DFT results

r2SCAN+rVV10 gives alunite (KAl3(SO4)2(OH)6) a cohesive energy (E_c) of 4.82 eV per atom.
In experiments on CaMg(CO3)2 (R-3), the bulk modulus is 94.9 GPa (dolomite, ordered, single crystal, ultrasonic). PET-OMat, Reuss's bound at 300 K, on a structure that the potential relaxed and DFT didn't gives dolomite (CaMg(CO3)2) an incompressibility of 82 GPa.
revTPSS gives Bi2CdS4 [C2/m, monoclinic] a cell volume per atom of 24.6 Å^3/atom.
Experiment gives BaWO4 (I41/a) a refractive index of 1.84 (tetragonal, at 1064 nm). PBE0 gives scheelite-type BaWO4 (remark: of the electrons alone, at long wavelengths) a refractive index (RI) of 1.77 and a refractive index anisotropy (Δn) of 0.00244.
In experiments on Cs4Ge(P2Se6)2 (orthorhombic), the band gap is 2.0 eV. HSE06+D3 predicts that Cs4Ge(P2Se6)2 [Pca21, orthorhombic] has a calculated electronic band gap of 2.17 eV.
RPBE predicts that VCo3 [P63/mmc, hexagonal] has a ΔH_f of -0.14 eV per atom.
Experimentally, NiGa (Pm-3m) has a = 2.87 Å (B2). optB86b-vdW gives B2 NiGa [Pm-3m] an a-axis lattice constant of 2.898 Å.
vdW-DF-cx predicts that Cs2Sb [Pnma, orthorhombic] has a ΔH_f of -0.50 eV per atom.
Experimentally, S (R-3) has a = 10.818, c = 4.28 Å (rhombohedral, S6 rings, 298 K, X-ray diffraction). HSE06+D3 predicts that rhombohedral S [R-3] has an a-axis lattice constant of 10.610 Å and a unit cell dimension c of 4.132 Å.
In experiments on Na3Sb (P63/mmc), the formation enthalpy is -197.6 kJ/mol. r2SCANh gives hexagonal Na3Sb a ΔH_f of -0.59 eV per atom.
As measured, BaTi5O11 (P21/c) has a static permittivity of 42 (monoclinic, ceramic, microwave frequency). HSEsol predicts that BaTi5O11 [P21/c, monoclinic] has a low-frequency dielectric constant of 41.0.
Experimentally, CeO2 (Fm-3m) has a volume of 13.20 Å³/atom (diffraction). vdW-DF2 predicts that ceria (CeO2) [Fm-3m, cubic] has a cell volume per atom of 14.5 Å^3/atom.
When SrH2 (Pnma) is measured, the volume is 14.93 Å³/atom (293 K, diffraction). DFT-r2SCAN gives cotunnite-type SrH2 a cell volume per atom of 14.8 Å^3/atom.
In the lab, Zn (P63/mmc) shows a longitudinal speed of sound of 4.17 km/s (plate (bulk) velocity), a transverse speed of sound of 2.44 km/s (polycrystal, 295 K) and a Debye temperature of 327 K (hcp, approximate). revTPSS gives hcp Zn [P63/mmc] a v_L of 4.37 km/s, a transverse speed of sound of 2.30 km/s and a T_D of 316 K.
When MgB2 (P6/mmm) is measured, the formation enthalpy is -13.3 kcal/mol (298 K). DFT-r2SCAN predicts that AlB2-type MgB2 [P6/mmm] has a ΔH_f of -0.18 eV per atom.
vdW-DF-cx predicts that CuSiO3·H2O dioptase has an isotropic modulus of rigidity of 39.6 GPa, a tensile modulus (isotropic) of 104 GPa, a Poisson coefficient ν in the isotropic approximation of 0.309, a C11 of 147 GPa, a C12 of 68.0 GPa and a C13 of 56.4 GPa.